First-principles data

When A15 AuV$_3$ (+1.2% biaxial strain in the (001) plane) is calculated with MACE-MPA-0 (machine-learned potential), the V/N is 14.8 Å3/atom. When unstrained AuV3 (Pm-3m) is measured, the volume is 15.57 Å³/atom (diffraction). We ran r²SCAN+rVV10 on Sr$_2$TeBr$_2$ [P-3m1] and found that its V/N is 34.9 Å3/atom. When WV [R-3m] (4 + 4 superlattice) is calculated with PBEsol, the V/N is 14.4 Å3/atom. We ran MS-PBEl on Nb2VSi2 [P4/mbm] and found that its V/N is 15.0 Å3/atom. We ran HSE06 on HgZnRh$_4$Nb$_2$ [Cmmm] and found that its V/N is 15.1 Å3/atom. When Sn$_7$InNi$_4$ [Amm2] is calculated with PET-OMat-S (machine-learned potential), the V/N is 19.2 Å3/atom. We ran PBEsol on Pt$_4$FeMnTi$_2$ [Cmmm] and found that its V/N is 14.2 Å3/atom. When ZrSc$_2$S$_4$ [Cmmm] is calculated with WC, the V/N is 19.1 Å3/atom.